First-principles data

Crystal  Symmetry  Case  Method  Remark  Result  experiment
Li<sub>2</sub>AgNbO<sub>4</sub> (lithium silver niobium oxide)  I-42m, tetragonal  -  r²SCAN  -  net magnetic moment 0.00 μB per atom  -
Rb2ZrF6  P-3m1  -  PBE0  -  theoretical least direct gap 10.00 eV; density 3.84 g/cm³; energy above competing phases -8 meV/atom  -
OsSi2  Cmce  -  r²SCAN  -  formation energy -0.48 eV per atom  formation enthalpy -24.6 kcal/mol (298 K)
YNpCN  P4/nmm, tetragonal  -  r²SCAN  -  net magnetic moment 0.00 μB per atom  -
Ca<sub>3</sub>MnS<sub>4</sub> (calcium manganese sulfide)  R-3m, rhombohedral  -  r²SCAN  -  volume 21.6 Å³ per atom  -
TiWBr6  P42/m  -  r2SCAN+U  -  volume 33.8 Å³ per atom  -
CdAsO<sub>2</sub>F  P4/nmm, tetragonal  -  r²SCAN  -  net magnetic moment 0.00 μB per atom  -
Tl<sub>2</sub>AgCuS<sub>2</sub> (thallium silver copper sulfide)  P2/m, monoclinic  -  optB86b-vdW  -  net magnetic moment 0.00 μB per atom  -
inverse spinel Mn<sub>2</sub>FeO<sub>4</sub>  Imma, orthorhombic  transition: Curie  r2SCAN linear response  -  Curie-Weiss temperature by linear response -821 K  -
CsSnBrCl<sub>2</sub>  P4/mbm, tetragonal  -  HSEsol  -  theoretical least direct gap 1.03 eV; theoretical band gap with spin-orbit coupling 0.89 eV; density 3.89 g/cm³; energy above competing phases 8 meV/atom  CsSnBrCl2 (alloy, Pm-3m): band gap 2.42 eV (diffuse reflectance)
Cs<sub>3</sub>SbO<sub>4</sub>  I-43m, cubic  -  AFQMC on the volume (against r2SCAN)  -  correction by AFQMC to the volume -3.1 %  -
TaWC (tantalum tungsten carbide)  P2<sub>1</sub>2<sub>1</sub>2, orthorhombic  spin-paired calculation  r²SCAN  -  formation energy -0.38 eV per atom  -
Dy<sub>3</sub>AgC (dysprosium silver carbide)  Pm-3m, cubic  -  r2SCAN+rVV10  4f moments left out  largest atomic moment 0.08 μB; magnetisation 0.06 T; size of the spin polarisation at Fermi level 49 %; lead of parallel spins over the best other order 14.1 meV per magnetic atom  -
KLu<sub>2</sub>AuO<sub>4</sub> (potassium lutetium gold oxide)  P-3m1, trigonal  -  r2SCAN+rVV10, quasi-harmonic to first order  -  mean linear thermal expansion at 300 K by r2SCAN 8.0 10⁻⁶/K; mean linear thermal expansion from 300 to 1000 K by r2SCAN 9.1 10⁻⁶/K; mean Grüneisen parameter at 300 K by r2SCAN 1.15  -
YbCoH<sub>3</sub> (ytterbium cobalt hydride)  Pm-3m, cubic  -  r²SCAN  -  bulk modulus 103 GPa  -
LiAgCr2O4  P-3m1  -  r2SCAN+U  -  density 5.69 g/cm³; energy above competing phases 4 meV/atom  -
Li3LaP2  P-3m1  start: r²SCAN  G0W0@r2SCAN  -  least direct gap by G0W0 from r2SCAN 1.54 eV; excess of the least direct gap over the band gap by G0W0 from r2SCAN 0.50 eV  -
La<sub>2</sub>CoTiO<sub>6</sub> (lanthanum cobalt titanium oxide)  P2<sub>1</sub>/c, monoclinic  -  PBE  -  largest atomic moment 2.45 μB; magnetisation 0.00 T; lead of parallel spins over the best other order -13 meV per magnetic atom  ordered moment 2.88 μB (for Co, 1.5 K, neutron powder diffraction)
AlBO<sub>3</sub>  Pna2<sub>1</sub>, orthorhombic  -  r²SCAN  -  volume 7.7 Å³ per atom  AlBO3 (R-3c): volume 7.91 Å³/atom (diffraction)
Na<sub>2</sub>Ti<sub>6</sub>O<sub>13</sub> (sodium titanium oxide)  C2/m, monoclinic  -  r²SCAN  -  theoretical least direct gap 3.46 eV  band gap 3.5 eV (powder)
Rb<sub>2</sub>CuTaSe<sub>4</sub> (rubidium copper tantalum selenide)  Fddd, orthorhombic  -  HSE06  -  theoretical least direct gap 3.07 eV  -
epsilon-Bi<sub>2</sub>O<sub>3</sub>  -  -  HSE06  -  theoretical band gap 3.27 eV  Bi2O3 (α, monoclinic, P21/c): band gap 2.8 eV
LiOsIF<sub>5</sub>  P4/n, tetragonal  -  r²SCAN  -  largest atomic moment 1.27 μB; magnetisation 0.00 T; lead of parallel spins over the best other order -10 meV per magnetic atom  -
Ca<sub>2</sub>Ni<sub>3</sub>F<sub>12</sub> (calcium nickel fluoride)  P1, triclinic  -  r2SCAN+U  -  theoretical band gap 1.07 eV  -